Simulation summary

formula & symmetry & method & result & measured \\
\hline
GaAl2Se2S & Cm & PBE+D3(BJ) & density 3.700 g/cm³; mean distance to the nearest neighbour 2.396 Å; lattice constant a 19.11 Å; lattice constant b 3.687 Å; lattice constant c 9.060 Å; β of the conventional cell 118.1 ° & - \\
Sn4ZrHfS8Se4 & Cm & r²SCAN+D3(BJ) & density 5.099 g/cm³; mean distance to the nearest neighbour 2.593 Å; lattice constant a 36.65 Å; lattice constant b 3.706 Å; lattice constant c 6.413 Å; β of the conventional cell 100.1 ° & - \\
Co12NbTaTi2 & I4/mmm & PBEsol & density 9.956 g/cm³; mean distance to the nearest neighbour 2.496 Å; lattice constant a 5.030 Å; lattice constant c 14.20 Å; mean distance from Nb to its 12 nearest neighbours 2.527 Å; mean distance from Ta to its 12 nearest neighbours 2.528 Å & - \\
TiTaZr2Si8 & C222 & PBEsol & density 5.823 g/cm³; mean distance to the nearest neighbour 2.587 Å; lattice constant a 8.416 Å; lattice constant b 8.738 Å; lattice constant c 4.932 Å; mean distance from Ti to its 10 nearest neighbours 2.738 Å & - \\
Cd10SeSTe8 & Pm & r²SCAN & density 5.584 g/cm³; mean distance to the nearest neighbour 2.760 Å; lattice constant a 7.896 Å; lattice constant b 4.567 Å; lattice constant c 18.79 Å; β of the conventional cell 98.00 ° & - \\
SiGe5N8 & I-4 & PBE & density 5.282 g/cm³; mean distance to the nearest neighbour 1.821 Å; lattice constant a 6.835 Å; lattice constant c 6.772 Å; mean distance from Si to its 4 nearest neighbours 1.767 Å; mean distance from Ge to its 4 nearest neighbours 1.863 Å & - \\
ordered Ge0.25Sn0.75O2 & P-4m2 & PBEsol & density 2.894 g/cm³; mean distance to the nearest neighbour 1.833 Å; lattice constant a 6.071 Å; lattice constant c 8.669 Å; mean distance from Sn to its 4 nearest neighbours 1.911 Å & - \\
SiGe2N4 & I-42d & PBEsol & density 5.080 g/cm³; mean distance to the nearest neighbour 1.773 Å; lattice constant a 6.734 Å; lattice constant c 6.613 Å; mean distance from Si to its 4 nearest neighbours 1.743 Å; mean distance from Ge to its 4 nearest neighbours 1.850 Å & - \\
SnPbRbCsCl6 & P2/m & PBEsol & density 3.795 g/cm³; mean distance to the nearest neighbour 2.921 Å; lattice constant a 7.669 Å; lattice constant b 5.627 Å; lattice constant c 7.677 Å; β of the conventional cell 90.02 ° & - \\
SnBi4Ge3O14 & R-3m & PBE & density 8.233 g/cm³; mean distance to the nearest neighbour 2.042 Å; lattice constant a 7.358 Å; lattice constant c 18.02 Å; mean distance from Sn to its 6 nearest neighbours 2.094 Å; mean distance from Ge to its 6 nearest neighbours 1.964 Å & - \\
akimotoite (MgSiO3) & R-3 & PBE & density 3.686 g/cm³; mean distance to the nearest neighbour 1.829 Å; lattice constant a 4.782 Å; lattice constant c 13.70 Å; mean distance from Mg to its 3 nearest neighbours 2.010 Å & density 3.795 g/cm³ (ilmenite structure, 298 K), a = 4.722, c = 13.56 Å (ilmenite, hexagonal setting, powder X-ray diffraction) \\
Ba2TiNbO6 & Fm-3m & PBEsol & density 6.491 g/cm³; mean distance to the nearest neighbour 2.180 Å; lattice constant a 8.059 Å; mean distance from Ba to its 12 nearest neighbours 2.849 Å & - \\